- tetragonal As2 Pd7 Sc1 (I4/mmm), (100) surface, thickness t = 8.0 Å: r2SCAN+D3(BJ) theoretical band gap 0.00 eV
- trigonal As1 Hg1 Sb1 (P3m1), (11-20) surface, thickness t = 21.8 Å: HSE density of states within about 0.2 eV of the Fermi level 0.166 states/eV per atom
- CoFe (Pm-3m), (110) surface, 5.9 Å film: HSE (remark: doubtful: it includes the strain energy of another functional's geometry) surface energy 2.65 J/m²
- scheelite lutetium orthovanadate, Dy-for-Lu substitution (Dy_Lu), substituted fraction x = 1/4: r²SCAN net spin moment of the cell 5 μB, largest spin moment on one atom 4.927 μB
- TiMoSi4 (C2/m), (110) surface, 10.1 Å film: GGA-PBEsol surface energy 1.64 J/m²
- cubic Mg2SiO4 (magnesium orthosilicate) (Fd-3m), Zn-for-Si substitution (Zn_Si), substituted fraction x = 1/8: r²SCAN theoretical widest gap near the Fermi level 5.452 eV, theoretical gap between filled and empty levels 0.000 eV [measured: undoped Mg2SiO4 (forsterite, Pnma): band gap = 7.8 eV]
- orthorhombic Mg1 S4 Se1 Zn4 (Imm2), Ga-for-Mg substitution (Ga_Mg), substituted fraction x = 1/5: vdW-DF2 (remark: doubtful: it includes the strain energy of another functional's geometry) substitution energy 3.07 eV
- orthorhombic Y2S3 (yttrium sulfide) (Pnma), (010) surface, thickness t = 3.8 Å: MACE-MPA-0 (machine-learned potential) surface energy 0.40 J/m²
- Ni5Al2Ge (C2/m): r²SCAN (remark: doubtful: the average over energy may be far from the value at the Fermi level itself, and can even change the other way) density of states within about 0.4 eV of the Fermi level 0.547 states/eV per atom
- tetragonal Ba1 P1 Ru1 (P4/nmm): GGA-PBEsol formation energy -0.91 eV per atom
- monoclinic Ag1 La1 Se1 Te1 (P21/c), Co-for-Ag substitution (Co_Ag), 12.5% Co-doped: mTASK net spin moment of the cell 1.999 μB, largest spin moment on one atom 2.037 μB
- monoclinic C2 O1 Ti3 (C2/m): r2SCAN+SOC density of states within about 0.4 eV of the Fermi level 0.329 states/eV per atom
- BaMg2P2O8 (P-3), (10-11) surface, 8.0 Å film: r²SCAN surface energy 0.47 J/m²
- InAl2Ga2P3As2 (Cm): r²SCAN volume 22.3 Å³ per atom
- Ba1 Cu1 Sr2, slab cut parallel to the (11-20) plane, approximately 9 Å thick, indexed in the unit cell of the ordered structure: HSE (remark: doubtful: this k-mesh is coarse for a metal) work function 2.41 eV
- orthorhombic Al2 Mg1 Pd1 Pt2 Zr3 (Amm2): MACE-MPA-0 (machine-learned potential) shear modulus (Hill average) 40.01 GPa, Young's modulus (Hill average) 109.2 GPa, Poisson's ratio (Hill average) 0.364, longitudinal speed of sound in a polycrystal 4.684 km/s, transverse speed of sound in a polycrystal 2.165 km/s, elastic Debye temperature 275.3 K
- ScCu4P2, (11-20) film, about 8 Å thick (on the ordered crystal's own axes), with Co for the outermost Cu: DFT-LDA density of states within about 0.2 eV of the Fermi level 0.922 states/eV per atom, spin polarisation near the Fermi level -40.69 %, largest spin moment on one atom 1.058 μB
- trigonal As1 O6 Pb1 V1 (P312), (11-20) surface, thickness t = 10.0 Å: HSE surface energy 0.18 J/m²
- Y2Ag2Te3Se (P-3m1): GGA-PBEsol (remark: doubtful: the gap is so narrow that the bands may be inverted) mean electron effective mass 0.26 electron masses
- Li3Hg2In3SeS7 (P1): SevenNet-0 (machine-learned potential) transverse speed of sound in a polycrystal 1.779 km/s, elastic Debye temperature 203.6 K
- TaNbWMo (P4mm), (110) surface, 4.5 Å film: TM (remark: doubtful: it includes the strain energy of another functional's geometry) surface energy 3.25 J/m²
- monoclinic As1 Ga2 In1 Sb2 (Cm), (010) surface, thickness t = 8.6 Å: HSEsol theoretical smallest direct gap 1.431 eV
- Ta2N (P-31m), Ba substituting for Ta, 1 in 18: AM05 (remark: doubtful: it includes the strain energy of another functional's geometry) substitution energy 5.85 eV
- monoclinic O7 V2 Y2 (C2/m), (110) surface, thickness t = 10.7 Å: r2SCAN+D3(BJ) ionization potential 3.25 eV
- monoclinic As1 In1 P2 Se6 (P21): DD-r2SCANH theoretical band gap 1.81 eV
- monoclinic Bi4 Cs4 Hg1 Rb4 Zn1 (C2/m): PET-MAD-S 1.6 (machine-learned potential) bulk modulus 9 GPa
- L10 CoPt (P4/mmm), Cr substituting for Pt, 25% Cr: optB88-vdW density of states within about 0.4 eV of the Fermi level 1.603 states/eV per atom, spin polarisation near the Fermi level -11.59 %, net spin moment of the cell 8.652 μB, largest spin moment on one atom 2.125 μB
- FrKCl$_{2}$ (R-3m, no. 166), substitutional Rb on the K site, site fraction 1/7: HSE (remark: doubtful: it includes the strain energy of another functional's geometry) substitution energy -0.01 eV
- L21 MnCo2Ge: HSE12 density of states within about 0.4 eV of the Fermi level 0.390 states/eV per atom, spin polarisation near the Fermi level -49.74 %, largest spin moment on one atom 4.122 μB [measured: ordered moment = 3.25 μB (for Mn, XMCD)]
- tetragonal Ag1 Mg1 Sr6 (I4/mmm), (100) surface, thickness t = 5.7 Å: r²SCAN mean distance to the nearest neighbour 3.465 Å, distance between the film's outermost nuclei 3.116 Å, shortest distance between two atoms 3.107 Å
- tetragonal Al7 Cu1 (P4/mmm), Ag-for-Cu substitution (Ag_Cu), substituted fraction x = 1/8: r²SCAN density of states within about 0.4 eV of the Fermi level 0.342 states/eV per atom
- triclinic Cd1 Te2 Zn1 (P1), neutral Cd vacancy defect (Vac_Cd) (site 4 of 4), relative to the pure elements, supercell of 32 atoms: MACE-MPA-0 (machine-learned potential) formation energy 1.80 eV